crystal; space group; system; experimental value; method; remark; result
CoC2N2S2; -; 2D form, +6% uniaxial strain in its plane, at right angles to a shortest lattice vector, other dimensions held; -; PBE; without LO-TO splitting; highest phonon wavenumber at q = 0 (without LO–TO splitting) 2060 cm^-1
IrSn4; Ccce; -; IrSn4 (I41/acd): volume 22.66 Å³/atom (diffraction); r2SCAN; -; volume 23 Å^3/atom
TaVC2; R-3m; -; -; PET-MAD-S 1.6 (machine-learned potential); -; volume 10 Å^3/atom
CuCrO2; C2/m; -; CuCrO2 (R-3m): ordered moment 2.8 μB (single crystal, for Cr, 5 K, neutron diffraction); optB88-vdW+U; -; maximum spin magnetic moment on a single atom 2.908 μB
SnGe2O6; C2; -; -; TPSS; -; volume 16 Å^3/atom
alpha-HgS; -; -3% biaxial strain in the (0001) plane; unstrained HgS (P3221): volume 23.55 Å³/atom (diffraction); revPBE+D3(BJ); -; volume 22 Å^3/atom
Ti2NbMoAl12; Pmmm; -; -; PET-OMAD-S (machine-learned potential); -; volume 15 Å^3/atom
zinc-blende AlP; F-43m; -3% biaxial strain in the (110) plane, other dimensions held; -; GFN1-xTB (tight binding); -; "strain energy 22.03 meV/atom; average in-plane stress (tensile positive) -5.865 GPa"
AlH3; R-3c; -; -; LDA; -; "elastic constant C33 121.1 GPa; elastic constant C44 59.53 GPa"
ordered InP0.25Sb0.75; P-4m2; -; -; PBEsol; -; formation enthalpy -0.1 eV atom⁻¹
HgGaAlO4; R3m; -; -; PET-MAD-S 1.6 (machine-learned potential); -; volume 11 Å^3/atom
fluorite-type HgF2; -; -; volume 14.17 Å³/atom (diffraction); CHGNet 0.3.0 (machine-learned potential); -; volume 15 Å^3/atom
Co2PdNiP2; P-62m; -; -; r2SCAN; -; mean density of states in a window of roughly ±0.4 eV centred on EF 0.488 states/eV per atom
Li2VNbO6; R-3; on the lattice of Li2TaNbO6; -; r2SCAN; -; me* 0.57 m_0
AsGa2Al3N6; Cm; -; -; PBEsol; doubtful: the cell's symmetry or starting geometry may have kept it from a lower structure; ⟨d⟩ from the As site to its 4 NNs 2.156 Å
CuBiTe2; P3m1; -; CuBiTe2 (phase not stated): formation enthalpy -61.3 kJ/mol (298 K, EMF); PBE; -; formation enthalpy 0.0 eV atom⁻¹